Computed values

Calculations on LaY₃Hf₄O₁₄ in R3̄m (-1.5% biaxial strain in the (0001) plane) with PET-MAD-S 1.6+D3(BJ) (machine-learned potential) yield an energy difference ΔE with respect to the unstrained lattice of 7.010 meV atom⁻¹ and an average in-plane stress (tensile positive) of -5.819 GPa.
With HSE06, we obtain for RbVS₂O₈ in C2/m (on the lattice of KVS2O8) a maximum spin magnetic moment on a single atom of 1.864 μB.
Calculations on Y3Ni2Ag3 in P-62m with r2SCAN (remark: doubtful: the average over energy may be far from the value at the Fermi level itself, and can even change the other way) yield a near-Fermi-level density of states (DOS, window half-width ≈ 0.2 eV) of 0.682 states/eV per atom.
Calculations on NbMoSi₂C₄ in P3m1 (P3m1 order with 20% unlike pairs) with mBEEF (remark: doubtful: it includes the strain energy of another functional's geometry) yield a ΔE relative to the P3m1 ordered structure (40% unlike pairs) of -95.51 meV atom⁻¹.
With PET-OMat-S (machine-learned potential), we obtain for Nb₃B₄ in Immm (+1.2% uniaxial strain along [100]) an energy difference ΔE with respect to the unstrained lattice of 2.172 meV atom⁻¹ and a uniaxial stress (+ tensile, − compressive) of 5.538 GPa.
Calculations on Ga7P2As3Sb2 in Cm with PBEsol yield an energy at which optical absorption first reaches 10 per micrometre of 1.712 eV, a reflectivity at 589 nm of 43.03 %, a real refractive index (589 nm) of 4.336, an extinction coefficient at 589 nm of 1.404, a real refractive index (193 nm) of 0.963 and an extinction coefficient at 193 nm of 2.533.
Calculations on ScHI₂ in R3m (+1.5% shear strain between [1-100] and [0001]) with HSE03 (remark: doubtful) yield an effective mass of electrons of 0.99 m0.
Calculations on Mg4PdAu2 in R-3m with r2SCAN yield a volume per atom of 18.6 Å3/atom.
Calculations on ZrMoGaC in P3m1 with r2SCAN yield a near-Fermi-level density of states (DOS, window half-width ≈ 0.4 eV) of 0.442 states/eV per atom.
Calculations on Mn₅Au in P6̄2m with r2SCAN (remark: doubtful) yield an elastic-constant Debye temperature T_D of 301.4 K.
Calculations on vacancy-ordered double perovskite Rb₂TeCl₆ in Fm3̄m with PBEsol yield a volume per atom of 29.5 Å3/atom. When it is measured, the volume is 29.77 Å³/atom (diffraction).
Calculations on kyanite (Al2SiO5) in P-1 (-1% biaxial strain in the (001) plane) with HSE06+BSE yield an index of refraction at 589 nm (excitons included) of 1.749. As measured, unstrained Al2SiO5 (kyanite, P-1) has a refractive index of 1.72 (at 589 nm).
Calculations on Ge₃Nb₃N₄O₆ in Amm2 with PBEsol yield a computed band gap of 0.00 eV.
Calculations on HfWO₅ in C2/m (Cm order with 86% unlike pairs) with HSE06 yield a computed band gap of 3.54 eV.
With PET-OMAD-S (machine-learned potential), we obtain for Cd2Pb2SbPAs2 in P1 a G_VRH of 15.76 GPa, a Young's modulus (Voigt–Reuss–Hill average) of 42.06 GPa, an isotropic Poisson ratio (VRH) of 0.335, a polycrystalline longitudinal elastic wave velocity v_l of 3.122 km/s, a S-wave velocity of the polycrystalline material of 1.556 km/s and an elastic-constant Debye temperature T_D of 167.2 K.
Calculations on ordered AgAlS₀.₅Te₁.₅ in P1 (P1 order with 50% unlike pairs) with LDA (remark: doubtful: it includes the strain energy of another functional's geometry) yield an energy relative to the C2 ordering of 0.079 meV atom⁻¹.
With r²SCAN+rVV10, we obtain for WNbSeTe₃ in P3m1 (+2.25% shear strain between [1-100] and [11-20]) a near-Fermi-level density of states (DOS, window half-width ≈ 0.4 eV) of 0.459 states/eV per atom, an energy difference ΔE with respect to the unstrained lattice of 1.514 meV atom⁻¹ and a shear component of the stress tensor of 0.839 GPa.
With r2SCAN, we obtain for Ti3MoSe6 in R-3 a volume per atom of 20.6 Å3/atom.
Calculations on Zr₃Pt₂NiSi₃ in P3m1 with r2SCAN yield a computed minimum direct band gap of 1.501 eV.
With PET-OMat-S (machine-learned potential), we obtain for Ti6SnBi2 in P-62m (on the lattice of Zr6SnBi2) a C11 of 2.74 GPa, a C12 of 74.81 GPa, a C13 of 27.47 GPa, a C33 of 37.37 GPa and a C44 of 16.40 GPa.
With SevenNet-0 (machine-learned potential), we obtain for LaY₃Zn₃Ga in R3̄m (R-3m order with 50% unlike pairs) a bulk modulus B_0 of 58 GPa.
Calculations on Co₆NiTa₂Sn₂ in P3m1 with r²SCAN+rVV10 yield a formation energy from the elements of 0.16 eV per atom.
With DD-PBE0, we obtain for H₅AsCl₂ in Imm2 a computed band gap of 7.80 eV.
Calculations on Co₃GeO₄ in I4̄2m with TM yield a magnetization M of 0.91 μB per atom.
With r2SCAN, we obtain for MgAg₂MnO₄ in P2/m (-0.75% biaxial strain in the (001) plane) a magnetization M of 0.38 μB per atom.
With PBEsol, we obtain for Mg₂SiS₄ in P3̄m1 (-1% uniaxial strain along [11-20]) a reciprocal of the direction-averaged inverse hole effective mass of 1.427 m0, an energy difference ΔE with respect to the unstrained lattice of 0.382 meV atom⁻¹ and a uniaxial stress (+ tensile, − compressive) of -0.604 GPa.
With vdW-DF2, we obtain for RuAg7 in I4/mmm (remark: doubtful: it includes the strain energy of another functional's geometry) a formation energy from the elements of 0.40 eV per atom.
Calculations on OsSbP in Pmn21 with r2SCAN yield a S-wave velocity of the polycrystalline material of 3.418 km/s and an elastic-constant Debye temperature T_D of 428.7 K.
With r2SCAN, we obtain for Pt₅PdGe₃ in Amm2 a volume per atom of 15.4 Å3/atom.
Calculations on Li₂CdSi in Fm3̄m with PBEsol yield a near-Fermi-level density of states (DOS, window half-width ≈ 0.2 eV) of 0.328 states/eV per atom, an average band velocity magnitude at E_F of 8.188 10⁵ m/s, a G_VRH of 19.87 GPa, a Young's modulus (Voigt–Reuss–Hill average) of 52.45 GPa, a C11 of 52.10 GPa and a C12 of 46.83 GPa.
Calculations on C₇H₁₀O₅ in P1 with HSE06 (remark: doubtful) yield an effective mass of electrons of 4.43 m0.
With HSE06, we obtain for BaCu₃Si in P4/nmm a near-Fermi-level density of states (DOS, window half-width ≈ 0.2 eV) of 0.438 states/eV per atom.